compound & space group & measured & method & remark & bulk modulus [GPa] \\
\hline
SrCoInO$_{6}$ & P$\bar{3}$1c & - & PET-OMat-S (machine-learned potential) & - & 74 \\
NbRu$_{3}$ & P6$_{3}$/mmc & - & PET-OMAD-S (machine-learned potential) & - & 267 \\
Mn$_{7}$Ge & Fm$\bar{3}$m & - & DFT (PBEsol) & doubtful & 200 \\
ScAl3S4F4 & P3m1 & - & HSE06+D3 & - & 26 \\
Ba$_{3}$ZnSe$_{4}$ & R$\bar{3}$c & - & MACE-MPA-0 (machine-learned potential) & - & 35 \\
Au$_{3}$Ge & Pmmn & - & DFT (PBEsol) & - & 138 \\
Ni$_{3}$FePt$_{4}$ & P4/mmm & - & DFT (PBEsol) & - & 244 \\
ordered Cs$_{0.5}$Rb$_{1.5}$PbSn & Pm & - & PET-OMAD-S (machine-learned potential) & - & 13 \\
BeMg$_{3}$S$_{4}$ & I$\bar{4}$2m & - & DFT (PBEsol) & - & 66 \\
ZrTeS$_{4}$ & P2/m & - & r2SCAN+D3(BJ) & - & 35 \\
Ni$_{3}$Zn & I4/mmm & - & DFT (r2SCAN) & - & 192 \\
ScInPbI$_{6}$ & P312 & - & DFT (PBEsol) & - & 15 \\
AuCu & Pm-3m & AuCu (alloy, Fm-3m): bulk modulus 163 GPa ((C11+2C12)/3 from measured elastic constants) & DFT (LDA) & - & 183 \\
La$_{2}$Co$_{2}$Si & R$\bar{3}$m & - & MACE-MPA-0 (machine-learned potential) & doubtful: the cell is unstable against strain in DFT & 54 \\
ordered Mg$_{0.5}$Cd$_{0.5}$S$_{0.75}$Se$_{0.25}$ & R3m & - & DFT (PBEsol) & - & 57 \\
ordered Hg$_{0.25}$Zn$_{0.75}$Se & P$\bar{4}$m2 & - & BLYP & - & 55 \\